Computed values

- ZrNiSn in P$\bar{6}$2m, no. 189: PBE volume 18.1 Å³ per atom [measured: ZrNiSn (F-43m): volume = 18.91 Å³/atom (diffraction)]
- Zn$_2$Si in Fd$\bar{3}$m, no. 227: PBEsol volume 15.2 Å³ per atom
- ordered Ge$_{0.25}$Si$_{0.75}$ in Pmm2, no. 25, at p = 1 GPa: PBEsol volume 20.5 Å³ per atom
- BaCaZr2O6 in P4/mmm: PBE volume 14.6 Å³ per atom
- 2H-SiC in P63mc, +1% biaxial strain in the (0001) plane: GFN1-xTB (tight binding) volume 11.5 Å³ per atom [measured: unstrained SiC (P63mc): volume = 10.34 Å³/atom (diffraction)]
- Cd2ZnTe3 in Imm2, -1% biaxial strain in the (010) plane: bond-order (force field) volume 31.3 Å³ per atom
- CuGaF$_2$Cl$_2$ in P4mm, no. 99: PBE+D3(BJ) volume 16.0 Å³ per atom
- AlBiFe2O6 in R3: PBEsol volume 10.8 Å³ per atom
- Hf$_4$Mn$_7$Si$_6$ in Im$\bar{3}$m, no. 229: PBE volume 14.3 Å³ per atom
- Bi2Sb4Se2Te7 in C2/m, +0.8% uniaxial strain along [010]: PBE+D3(BJ) volume 30.9 Å³ per atom
- Zr$_{10}$SiAsSb$_6$ in P$\bar{3}$1m, no. 162, uniaxial [0001] strain of +2%: r2SCAN volume 21.4 Å³ per atom
- Al$_2$InGaO$_6$ in R3, no. 146, at p = 6 GPa: MACE-MPA-0+D3(BJ) (machine-learned potential) volume 9.6 Å³ per atom
- zinc-blende ZnTe: PBE volume 29.8 Å³ per atom [measured: volume = 28.08 Å³/atom (diffraction)]
- GaBSb$_2$ in P$\bar{4}$m2, no. 115: r2SCAN+D4 volume 23.0 Å³ per atom
- K$_2$HgO$_2$ in I4/mmm, no. 139, uniaxial [110] strain of -0.5%: PBE+SOC volume 21.1 Å³ per atom [measured: unstrained K2HgO2 (I4/mmm): volume = 21.42 Å³/atom (diffraction)]
- InGa$_2$Al$_2$As$_5$ in Cm, no. 8, uniaxial [010] strain of +2%: PET-OMAD-S (machine-learned potential) volume 24.0 Å³ per atom